When Mn2Pd4InBi in R-3m is calculated with HSE06 hybrid DFT, the total magnetic moment per atom is 1.2 μ_B/atom.

When Ag8Ge in I4/mmm is calculated with GGA-PBEsol, the incompressibility is 114 GPa.

We ran SevenNet-0 (machine-learned potential) on Pt4Co4Al in I4/mmm and found that its E_form is -0.2 eV per atom.

When TaNb3As4Se4 in C2 is calculated with r2SCAN meta-GGA, the cell length a is 6.270 Å, the b lattice parameter is 12.29 Å, the cell parameter along the c axis is 6.269 Å, the mass density is 7.831 g/cm3, the mean nearest-neighbor separation is 2.640 Å and the β (conventional cell) is 109.3 deg.

When Pb4Zn4Se2Te3S3 in Pm (on the lattice of Pb4Sn4Se2Te3S3) is calculated with GGA-PBEsol (remark: doubtful: the result may have an error that comes from the set-up or the analysis), the mean first-shell distance at the Zn site is 2.883 Å.

We ran SevenNet-0 (machine-learned potential) on YTaO4 in P-4m2 (at 2.5 GPa) and found that its cell volume per atom is 11 A^3/atom. In the lab, YTaO4 (P2/c) at ambient pressure shows a volume of 12.25 Å³/atom (diffraction).

When L12 Ni3Sn (+1% biaxial strain in the (001) plane) is calculated with optB88-vdW, the cell volume per atom is 13 A^3/atom. When unstrained Ni3Sn (Pm-3m) is measured, the volume is 13.03 Å³/atom (diffraction).

When Sc4ZrN5 in I4/m is calculated with PET-OMAD-S (machine-learned potential), the elastic constant C44 is 165.7 GPa, the ν (Hill average) is 0.170, the longitudinal acoustic velocity (polycrystalline average) is 9.226 km/s, the polycrystalline shear wave velocity is 5.816 km/s and the Debye temperature from elastic constants is 850.6 K.

We ran SG4 on Pb2Hg3SeTe4 in I4mm (remark: doubtful: it includes the strain energy of another functional's geometry) and found that its E_form is -0.1 eV per atom.

When CaSn2S3 in P-3m1 is calculated with r2SCAN+SOC, the cell volume per atom is 24 A^3/atom.

When SnGe4Se3Te2 in I4mm (-2% biaxial strain in the (110) plane) is calculated with r2SCAN meta-GGA, the theoretical Eg is 0.3 eV.

When triclinic magnesium pyrovanadate is calculated with r2SCAN meta-GGA, the theoretical Eg is 3.1 eV.

We ran LAK on rock-salt zirconium nitride and found that its N(E) within ~0.2 eV of EF is 0.337 states/eV per atom and its ⟨vF⟩ is 10.14 10⁵ m/s.

We ran GGA-PBEsol on Sn2Ge3O8 in C2/m and found that its cell volume per atom is 15 A^3/atom.

When ZrTa2C in Cmmm is calculated with MACE-MPA-0 (machine-learned potential), the cell volume per atom is 16 A^3/atom.

We ran GGA-PBEsol on SrNiYTaO6 in F-43m and found that its total magnetic moment per atom is 0.2 μ_B/atom.